DFT results

monoclinic K₂Si₂O₅ (dipotassium disilicate) (Cc) by r2SCAN+D4 -> volume per atom 15 Å³/atom [experiment: volume 15.15 Å³/atom (150 K, diffraction)]
monoclinic NaCrSi₂O₆ (C2/c) by LAK -> single-crystal elastic constant C33 315 GPa, single-crystal elastic constant C44 77.2 GPa, single-crystal elastic constant C66 105 GPa